Calculated properties

| compound | space group | method | result | measured |
|---|---|---|---|---|
| LaAu3In2 | P63/mmc | DFT-r2SCAN | incompressibility 84 GPa | - |
| SnGeO3 | No. 148 | DFT-r2SCAN | computed band gap Eg 2.76 eV | - |
| (11-20) BePt6Ir2Si3 surface | No. 160 | DFT-r2SCAN | γ_surf 2.05 J/m2 | - |
| tin(II) sulfide (SnS) | No. 129 | DFT-HSE06 | computed band gap Eg 0.57 eV | SnS (orthorhombic, Pnma): band gap = 1.07 eV (ceramic) |
| BaCu30O16 | C222 | r2SCAN+U | ΔHf -0.67 eV per atom | - |
| In3Se4 | C2/m | r2SCAN+rVV10 | ΔHf -0.66 eV per atom | - |
| WY6O12 | No. 148 | DFT-r2SCAN | shear modulus G 73 GPa; elastic modulus 190 GPa | - |
| CdHgMg | No. 107 | r2SCAN+rVV10, from the Fermi surface | average plasma frequency 6.87 eV | - |